{"formula": "Pb2SbNbO6", "sg": "Amm2", "case": "+2.4% biaxial strain in the (001) plane", "xc": "PBEsol", "lattice constant a [Å]": 6.174, "lattice constant b [Å]": 4.077, "lattice constant c [Å]": 12.63, "density [g/cm³]": 7.623, "mean distance to the nearest neighbour [Å]": 2.061, "shortest distance from Sb to its first shell of neighbours [Å]": 2.034}
{"formula": "CrTiCN", "sg": "Pmmm", "case": "+3% shear strain between [010] and [001]", "xc": "PBE", "net moment [μB/atom]": 0.0}
{"formula": "trigonal InGa3Se3S", "sg": "#156", "case": "external pressure of 4.5 GPa", "xc": "rev-vdW-DF2", "volume [Å³/atom]": 23}
{"formula": "AlGaMgS4", "sg": "R3m", "xc": "r2SCAN", "volume [Å³/atom]": 20}
{"formula": "ZnO", "sg": "F-43m", "xc": "SCAN", "volume [Å³/atom]": 12, "experiment": "ZnO (P63mc): volume 11.90 Å³/atom (293 K, diffraction)"}
{"formula": "orthorhombic In4PAs3", "sg": "#35", "case": "+3.6% biaxial strain parallel to (100)", "xc": "r²SCAN+D3(BJ)-ATM", "energy relative to the unstrained cell [meV/atom]": 25.45, "mean in-plane stress, positive in tension [GPa]": 3.923}
{"formula": "β-pyrochlore RbOs2O6", "case": "+3% biaxial strain parallel to (001)", "xc": "LDA", "density of states within about 0.4 eV of the Fermi level [states/eV per atom]": 0.627}
{"formula": "Mo3Cr3Si2", "sg": "R32", "case": "+3% uniaxial strain along [0001]", "xc": "PBE", "volume [Å³/atom]": 13}